Calculated properties

Calculations on a Si substitutional on Ga (site 1 of 3) in InGa₆YN₈ in P4̄2m (1 in every 12 substituted) with DFT-PBE yield a unit-cell parameter a of 4.704 Å, a c lattice constant of 9.375 Å, a ⟨d⟩ from the doped site to its 4 NNs of 1.808 Å and a change in average atomic volume of -0.418 %.
With DFT-PBEsol, we obtain for HfZrTiN₃(010) surface in Imm2 (8.9-Å-thick slab) a mean nearest-neighbour distance of 2.127 Å, a distance between the top and bottom atomic planes of the slab of 6.775 Å and a min. internuclear distance of 2.039 Å.
Calculations on nickel in Fm3̄m with DFT-PBE yield a unit-cell parameter a of 3.516 Å, a density ρ of 8.966 g/cc, a mean nearest-neighbour distance of 2.487 Å and a min. internuclear distance of 2.487 Å. Experiment gives it a = 3.52 Å (cubic, 300 K) and a density of 8.91 g/cm³ (fc cubic, 293 K).
With DFT-PBE, we obtain for an In substitutional on Li (next to 4 Ag and 4 Li) in Li₄Ag₂PbBi in R3m (1 in every 16 substituted) a density of states within about 0.4 eV of the Fermi energy of 0.184 states/eV per atom.
With DFT-PBEsol, we obtain for In₂SeS in Pmn2₁ a cell volume per atom of 24.4 A^3/atom.
With rev-vdW-DF2, we obtain for a sheet of SnGeBi4Te8 in Cm (1 layer) an E_form of -0.15 eV/atom.
Calculations on a neutral vacancy on the O sublattice (3-fold site) in NaTiO₂ in R3m (28-atom supercell, referenced to the pure elements) with DFT-PBEsol yield an energy of formation of 5.92 eV.
Calculations on TiW₆ in Fmmm with DFT (r2SCAN) yield a density of states within about 0.4 eV of the Fermi energy of 0.562 states/eV per atom.
Calculations on HfSc₂N₃ in Immm with DFT-PBEsol yield a calculated energy band gap of 0.00 eV.
Calculations on GeSiO₄(001) surface in P2₁/c (7.0-Å-thick slab) with DFT-PBEsol yield a CBM depth below vacuum of 4.37 eV.
With DFT (r2SCAN), we obtain for Cd substituting for In (next to 4 Sb) in In2Ga4PSb5 in Pm (1 in 4) a density of states within about 0.4 eV of the Fermi energy of 0.144 states/eV per atom.
With DFT-PBE, we obtain for a neutral H interstitial in rocksalt scandium nitride in Fm3̄m (supercell of 32 atoms) a calculated ε(lowest unoccupied) − ε(highest occupied) of 0.000 eV.
Calculations on Zn₂SSe in P3m1 with HSE06@PBE yield a calculated width of the largest electronic gap close to EF of 2.635 eV and a calculated ε(lowest unoccupied) − ε(highest occupied) of 2.635 eV.
Calculations on KRbAgAlF6 in F-43m with DFT-PBEsol yield an εs of 11.0.
Calculations on a neutral Ga-on-S antisite in Ga4TeSe2S in P3m1 (32-atom cell) with RPBE (remark: doubtful: the moment doesn't fit the electron count, so bands are partly filled on this k-mesh) yield a cell spin magnetic moment of 0.823 μB and a maximum spin magnetic moment on a single atom of 0.110 μB.
With WC, we obtain for Ti3VCo8Sn4 in Pm-3m (remark: doubtful: it includes the strain energy of another functional's geometry) a ΔH_mix relative to VCo₂Sn (Fm3̄m) and TiCo₂Sn (Fm3̄m) of -1.438 meV/atom.
Calculations on IrPtSi2 in P21/m with optB88-vdW yield a calculated energy band gap of 0.00 eV.
Calculations on the (110) surface of Heusler Co2MnSi in Fm-3m (7.9 Å film) with DFT (r2SCAN) yield a density of states within about 0.2 eV of the Fermi energy of 0.467 states/eV per atom, a spin polarization near EF of 27.74 % and a maximum spin magnetic moment on a single atom of 3.595 μB.
Calculations on RuNiSi₂(100) surface in P2₁ (9.1-Å-thick slab) with DFT-PBEsol yield a surface energy per unit area of 2.81 J/m2.
Calculations on Ga₅BiAl₂O₁₂ in R3 with DFT-PBE yield an E_form of -1.96 eV/atom.
With DFT-PBEsol, we obtain for HfTiC(112̄0) surface in R3m (4.8-Å-thick slab) a density of states within about 0.2 eV of the Fermi energy of 1.059 states/eV per atom.
Calculations on α-gallium oxide(0001) surface in R3̄c (9.0-Å-thick slab) with SCAN yield an IP of 7.07 eV.
Calculations on neutral C on the S site in zirconium carbosulfide MAX phase (supercell of 32 atoms) with DFT (r2SCAN) yield an average outward breathing displacement of the defect's nearest neighbours of -0.154 Å and a maximum change in position of a host atom of 0.155 Å.
Calculations on Ga2PAs in C2/m with HSE06@PBE yield a calculated energy band gap of 1.02 eV. In the lab, Ga2PAs (alloy, F-43m) shows a band gap of 2.0 eV (300 K).